- intermetallic Ir7In in Fm-3m, cubic: PET-MAD-S 1.6 (machine-learned potential) volume per atom 15 Å³/atom
- Mo2WS5Te in P3m1, trigonal: rev-vdW-DF2 volume per atom 19 Å³/atom
- wolframite-type GaTaO4 in P2/c: GGA-PBEsol ΔHf -2.5 eV/atom
- Co4PtPd2Ni3 in P4mm, at 15 GPa: v2-sregTM near-Fermi-level density of states (DOS, window half-width ≈ 0.2 eV) 0.967 states/eV per atom, spin polarisation near the Fermi level -63.97 %, largest on-site spin moment 1.840 μB
- strontium hafnium selenide in I4/mcm, tetragonal: HSE ΔHf -1.7 eV/atom
- keatite (silicon dioxide), -4.5% uniaxial strain along [110], other dimensions held: PET-OMat-S (machine-learned potential) strain energy Es 13.15 meV/atom, uniaxial stress (tension positive) -6.152 GPa
- LiCrSe2 in P-3m1: RPA@r²SCAN (remark: doubtful: it includes the strain energy of another functional's geometry) ΔHf -1.1 eV/atom
- antifluorite K2O in Fm-3m: SevenNet-0 (machine-learned potential) volume per atom 23 Å³/atom; vs observed: volume 22.22 Å³/atom (diffraction)